We ran PBEsol on C8 Ga8 Mn4 Mo1 Ta11 (P3m1, #156) and found that its density of states within about 0.4 eV of the Fermi level is 0.477 states/eV per atom, its spin polarisation near the Fermi level is -3.82 % and its largest spin moment on one atom is 1.124 μB.
We ran PBEsol on the (110) Ga4 La1 Pd1 surface (Cmcm, #63) (12.5 Å film) and found that its surface energy is 1.17 J/m².
We ran r2SCAN+SOC on the (112̄0) Al2 Cu1 Pt1 Ti2 surface (P6̄m2, #187) (8.7 Å film) (remark: doubtful: it includes the strain energy of another functional's geometry) and found that its surface energy is 1.91 J/m².
When a neutral Sr vacancy defect (Vac_Sr) in Ag1 Bi4 Pd3 Sr2 (P4̄m2, #115) (30-atom cell) is calculated with HSE06, the density of states within about 0.4 eV of the Fermi level is 0.409 states/eV per atom.
We ran r2SCAN on a Te-for-vanadium substitution (Te_V) in palmierite-type Sr₃V₂O₈ (1 in 4) (remark: doubtful) and found that its substitution energy is 8.03 eV.
We ran PBEsol on a Cd-for-Bi substitution (Cd_Bi) in pyroxene-type BiGaO₃ (1 in 8) and found that its substitution energy is 1.88 eV.
When a neutral Pt vacancy defect (Vac_Pt) (site 2 of 4) in Hf2 Pt9 Sb1 (P4/mmm, #123) (24-atom cell) is calculated with HSE06, the density of states within about 0.4 eV of the Fermi level is 0.282 states/eV per atom.
When Ca1 Ir1 O3 (Cmcm, #63) is calculated with r2SCAN, the volume is 11.4 Å³ per atom. Experiment gives it a volume of 11.30 Å³/atom (100 K, diffraction).
We ran HSE06 on the (101) surface of RhPt4Al5 (P4/m) (5.6 Å film) and found that its theoretical band gap is 0.00 eV.
When the (10-11) surface of Li6UO6 (R-3m) (5.2 Å film) is calculated with rVV10+SOC, the theoretical band gap is 1.96 eV.
We ran HSE06 on Al10 Cu2 Mo1 W3 (P4/mmm, #123) and found that its density of states within about 0.4 eV of the Fermi level is 0.079 states/eV per atom.
When an As-for-Ge substitution (As_Ge) in Co1 Ge1 Sn1 (F4̄3m, #216) (1 in 8) is calculated with HSE06, the density of states within about 0.4 eV of the Fermi level is 0.362 states/eV per atom.
When an O-for-N substitution (O_N) in Fe6 Ga2 N1 (P4/mmm, #123) (1 in 4) is calculated with OFR2, the density of states within about 0.4 eV of the Fermi level is 0.698 states/eV per atom, the spin polarisation near the Fermi level is -27.32 %, the net spin moment of the cell is 53.88 μB and the largest spin moment on one atom is 2.616 μB.
We ran r2SCAN on neutral antisite N on the Al sublattice (N_Al) (next to 4 C) in Al1 C1 N1 Nb1 (P3m1, #156) (36-atom cell) and found that its density of states within about 0.4 eV of the Fermi level is 0.171 states/eV per atom.
When the (101) Mg1 Ti1 surface (P4/nmm, #129) (13.7 Å film) is calculated with LDA (remark: doubtful: it includes the strain energy of another functional's geometry), the surface energy is 1.44 J/m².
We ran HISS on a Re-for-Mo substitution (Re_Mo) in Al1 Mo1 Ni1 Ta1 (F4̄3m, #216) (25% Re) and found that its density of states within about 0.4 eV of the Fermi level is 0.218 states/eV per atom.